Computed values

Within mBEEF, orthorhombic Co2PdSiO4 [Fmm2] (biaxially strained by +3% in the (001) plane) is found to have a theoretical band-gap energy of 0.32 eV.

Within PBEsol, tetragonal Fe7Ir3PdNi3 [P4mm] is found to have a mass per unit volume of 12.38 g/cm3, a mean NN distance of 2.527 angstrom, a cell parameter a of 2.598 angstrom, a unit cell dimension c of 24.83 angstrom and an average distance from the Ir site to its 12 nearest neighbors of 2.595 angstrom.

VIrCoGa [F-43m] was studied in RPA@PBEsol (remark: doubtful: it includes the strain energy of another functional's geometry), where its ΔEf equals -0.41 eV atom⁻¹.

tetragonal Mn2CuCoSe4 [P-42m] was studied in optB88-vdW (remark: doubtful: it includes the strain energy of another functional's geometry), where its ΔEf equals -0.29 eV atom⁻¹.

Within r2SCAN, tetragonal Co4Ga [I4/m] (spin-restricted) is found to have a cell volume per atom of 10.6 Å3/atom.

Within r2SCAN+D3(BJ), triclinic C12H8Br2AuN4 [P-1] (remark: doubtful: a missing or small moment may come from starting with too little spin, or none) is found to have a density of states within about 0.4 eV of the Fermi energy of 0.104 states/eV per atom.

Within HSE06, Nb8Co4SnSb3 [Cm] (on the lattice of Hf8Co4SnSb3) is found to have a theoretical band-gap energy of 0.00 eV.

chalcopyrite CuGaSe2 [I-42d] was studied in r2SCAN, where its strong-absorption onset (α = 10 μm⁻¹) equals 1.849 eV, its reflectivity R(λ = 589 nm) equals 34.83 %, its refractive index at 589 nm equals 3.536, its extinction coefficient k at 589 nm equals 1.062, its refractive index at 193 nm equals 2.044 and its extinction coefficient k at 193 nm equals 1.933. Experimentally, it has a refractive index of 2.72 (chalcopyrite).

Within r2SCAN, monoclinic K3Tl3H4F2 [C2] is found to have a theoretical band-gap energy of 0.17 eV.

Within SevenNet-0 (machine-learned potential), BiTiO3 [P63/mmc] is found to have a bulk modulus B0 of 145 GPa.

Within r2SCAN, RuSi2 [P4/mmm] is found to have a bulk modulus B0 of 190 GPa.

monoclinic Mg2SnO4 [C2/m] was studied in PBEsol (remark: doubtful), where its hole effective mass mh* harmonically averaged over directions equals 2.879 m₀.

C5H4N2O3Te2 [P-1] was studied in rVV10 (remark: doubtful: the cell isn't fully relaxed), where its lowest optical phonon frequency at Γ (imaginary shown as negative) equals 37.78 1/cm.

orthorhombic CoAlGe [Imma] was studied in MACE-MPA-0 (machine-learned potential), where its bulk modulus B0 equals 127 GPa.

Within EAM (force field), rhombohedral Mo3Co3Cu [R3m] (at p = 8 GPa) is found to have a cell volume per atom of 13.1 Å3/atom.

tetragonal CsO2 [I4/mmm] was studied in PBEsol (remark: doubtful: the average over energy may be far from the value at the Fermi level itself, and can even change the other way), where its density of states within about 0.2 eV of the Fermi energy equals 2.188 states/eV per atom.

Within GW (G0W0 from r2SCAN), monoclinic ordered Sn0.5Si2.5N4 [Pm] is found to have a theoretical band-gap energy of 5.09 eV.

Within r2SCAN50, monoclinic GaAl4BP6 [Cm] (ε_[010] = +3%, uniaxial) is found to have a theoretical smallest direct gap of 3.923 eV.

Within r2SCAN, Ba2SrY3Ag3Sn3 [Imm2] (+2% biaxial strain in the (100) plane) is found to have a cell volume per atom of 30.1 Å3/atom.

tetragonal Ru4CuAl5 [P4/mmm] (ε_[100] = -3%, uniaxial) was studied in PET-OMAD-S (machine-learned potential), where its strain energy per atom equals 7.256 meV atom⁻¹ and its axial stress under uniaxial loading (tensile positive) equals -6.112 GPa.

CrB-type NbB [Cmcm] (ε_[100] = +1%, uniaxial) was studied in r2SCAN, where its distance from niobium to the furthest atom in its first coordination sphere equals 2.588 angstrom and its average transverse strain equals -0.227 %.

Ti8SiGeC4S2 [Imm2] (at 4 GPa) was studied in vdW-DF3-opt2, where its density of states within about 0.4 eV of the Fermi energy equals 0.365 states/eV per atom.

Within MACE-MPA-0 (machine-learned potential), Fe2Se3 [R-3] is found to have a cell volume per atom of 17.3 Å3/atom.

Within HSEsol, tetragonal Ca2MgAg4Ga3 [P-4m2] is found to have a theoretical band-gap energy of 0.00 eV.

Within HSEsol, rhombohedral Mg2RhAl3 [R-3m] (at p = 10 GPa) is found to have a theoretical band-gap energy of 0.00 eV.

tetragonal BeCd3S4 [I-42m] (ε_[110] = +1%, uniaxial) was studied in TASK, where its hole effective mass mh* harmonically averaged over directions equals 0.508 m₀.

β-Co was studied in PET-OMat-S (machine-learned potential), where its bulk modulus B0 equals 169 GPa. As measured, it has a bulk modulus of 182 GPa (300 K).

Within r2SCAN+D3(BJ), monoclinic ordered WVS2.5Te1.5 [Pm] is found to have a cell parameter a of 5.707 angstrom, a b of 3.287 angstrom, a unit cell dimension c of 13.28 angstrom, a mass per unit volume of 6.758 g/cm3, a mean NN distance of 2.441 angstrom and a β (conventional cell) of 92.56 °.

monoclinic PdSnTeSe3 [P21] (ε_[010] = -1%, uniaxial) was studied in PBEsol, where its cell volume per atom equals 24.8 Å3/atom.

alpha-Bi2SeO5 (strained +3.6% in shear between [001] and [100]) was studied in r2SCAN+D3(BJ) (remark: doubtful), where its hole effective mass mh* harmonically averaged over directions equals 2.125 m₀.

Within HSE06, orthorhombic Sr2AuAl [Amm2] is found to have a bulk modulus B0 of 32 GPa.

Within PET-OMat-S (machine-learned potential), rhombohedral Pt4GeS5 [R-3m] (remark: without LO-TO splitting) is found to have a highest optical phonon frequency at Γ of 254 1/cm.